Experiment gives SnO2 (rutile, P42/mnm) a highest zone-centre phonon of 779.5 cm⁻¹ (powder, 80 K, Raman spectroscopy). Calculations on SnO2 (I-42d) with PBEsol (remark: without LO-TO splitting) yield a top optical phonon of 787 cm⁻¹.
When unstrained ZnS (F-43m) is measured, the highest zone-centre phonon is 276.9 cm⁻¹ (inelastic neutron scattering at room temperature). Calculations on hexagonal zinc(II) sulfide (+1% uniaxial strain along [0001]) with PBEsol (remark: without LO-TO splitting) yield a top optical phonon of 334 cm⁻¹.
Calculations on rock-salt TiN (Fm-3m) (-3.6% uniaxial strain along [110]) with GFN1-xTB (tight binding) (remark: without LO-TO splitting) yield a top optical phonon of 318 cm⁻¹.
When PbSe (Fm-3m) is measured, the zone-centre TO phonon is 44 cm⁻¹ (NaCl type, 77 K). With PBE, we obtain for clausthalite (lead(II) selenide) (remark: without LO-TO splitting) a top optical phonon of 31 cm⁻¹.
When AgCl (Fm-3m) at ambient pressure is measured, the highest zone-centre phonon is 119 cm⁻¹ (25 K, far-infrared reflection). With PBEsol, we obtain for rock-salt silver(I) chloride (at 2 GPa) (remark: without LO-TO splitting) a top optical phonon of 132 cm⁻¹.
Calculations on gamma-magnesium silver antimonide (at 1.5 GPa) with PET-OMAD-S (machine-learned potential) (remark: without LO-TO splitting) yield a top optical phonon of 187 cm⁻¹.
Calculations on K2CuP (Cmcm, No. 63) with PBEsol (remark: without LO-TO splitting) yield a top optical phonon of 354 cm⁻¹.
Calculations on Ti3HfCN3 (P4mm, No. 99) with GFN1-xTB (tight binding) (remark: without LO-TO splitting) yield a top optical phonon of 557 cm⁻¹.
Calculations on MgCdHgS3 (P3m1, No. 156) with PET-OMAD-S (machine-learned potential) (remark: without LO-TO splitting) yield a top optical phonon of 344 cm⁻¹.
With PBEsol, we obtain for AgNiSn2 (P-3m1, No. 164) (remark: without LO-TO splitting) a top optical phonon of 217 cm⁻¹.
Calculations on α-diplatinum silicide (+1.5% biaxial strain in the (001) plane) with revPBE (remark: without LO-TO splitting) yield a top optical phonon of 304 cm⁻¹.
Experiment gives CaCO3 (calcite, R-3c) a highest zone-centre phonon of 1440 cm⁻¹ (powder, film, micro-Raman). Calculations on calcite calcium carbonate (R-3c, No. 167) with PBEsol (remark: without LO-TO splitting) yield a top optical phonon of 1432 cm⁻¹.
Calculations on Al2S3 (aluminium sulphide) (Cc, No. 9) with PET-OMAD-S (machine-learned potential) (remark: without LO-TO splitting) yield a top optical phonon of 496 cm⁻¹.
Calculations on TiS (titanium(II) sulfide) (P-6m2, No. 187) with GFN1-xTB (tight binding) (remark: without LO-TO splitting) yield a top optical phonon of 291 cm⁻¹.
Calculations on GaAl2N2As (I-4m2, No. 119) with PET-MAD-S 1.6 (machine-learned potential) (remark: without LO-TO splitting) yield a top optical phonon of 626 cm⁻¹.
With PBEsol, we obtain for Cd2HgS3 (I-4m2, No. 119) (remark: without LO-TO splitting) a top optical phonon of 282 cm⁻¹.
Calculations on SrTl (Pm-3m, No. 221) with PBEsol (remark: without LO-TO splitting) yield a top optical phonon of 93 cm⁻¹.
With PBEsol, we obtain for Ta2Mo2CN (I-4m2, No. 119) (remark: without LO-TO splitting) a top optical phonon of 684 cm⁻¹.
Calculations on AlB2-type YB2 (P6/mmm) with PET-MAD-S 1.6 (machine-learned potential) (remark: without LO-TO splitting) yield a top optical phonon of 583 cm⁻¹.
Experiment gives GeTe (R3m) a highest zone-centre phonon of 123 cm⁻¹ (Raman). Calculations on α-germanium monotelluride with CHGNet 0.3.0 (machine-learned potential) (remark: without LO-TO splitting) yield a top optical phonon of 47 cm⁻¹.
With PBEsol, we obtain for MgZn2SSe2 (I-4m2, No. 119) (remark: without LO-TO splitting) a top optical phonon of 340 cm⁻¹.
With r2SCAN, we obtain for Ti2RuCu (P4/mmm) (remark: without LO-TO splitting) a top optical phonon of 325 cm⁻¹.
Calculations on breithauptite (NiSb) (P63/mmc) (+3% uniaxial strain along [0001], other dimensions held) with SevenNet-l3i5 (machine-learned potential) (remark: without LO-TO splitting) yield a top optical phonon of 202 cm⁻¹.
Calculations on fluorite-type nickel disilicide with LDA (remark: without LO-TO splitting) yield a top optical phonon of 334 cm⁻¹.
Calculations on ordered W0.5Mo2.5Pt (P-4m2, No. 115) with PET-OMat-S (machine-learned potential) (remark: without LO-TO splitting) yield a top optical phonon of 252 cm⁻¹.
Calculations on L10 AuCu (P4/mmm, No. 123) with PBEsol (remark: without LO-TO splitting) yield a top optical phonon of 204 cm⁻¹.
Calculations on In2AlAs3 (P-3m1, No. 164) with PET-OMAD-S (machine-learned potential) (remark: without LO-TO splitting) yield a top optical phonon of 207 cm⁻¹.
With PBEsol, we obtain for L12 PdCu3 (Pm-3m) (+1.6% biaxial strain in the (001) plane) (remark: without LO-TO splitting) a top optical phonon of 250 cm⁻¹.
Calculations on rhombohedral yttrium oxyfluoride (at 5 GPa) with SevenNet-0 (machine-learned potential) (remark: without LO-TO splitting) yield a top optical phonon of 465 cm⁻¹.
Calculations on beta-sodium azide (at 3 GPa) with PET-OMat-S (machine-learned potential) (remark: without LO-TO splitting) yield a top optical phonon of 2283 cm⁻¹.
Calculations on SrZn2As2 (P-3m1, No. 164) with PBEsol (remark: without LO-TO splitting) yield a top optical phonon of 197 cm⁻¹.
As measured, CdS (F-43m) has a highest zone-centre phonon of 246 cm⁻¹ (film, 4.1 nm, 100 K, in situ resonant Raman). Calculations on wurtzite CdS (P63mc) with PBEsol (remark: without LO-TO splitting) yield a top optical phonon of 296 cm⁻¹.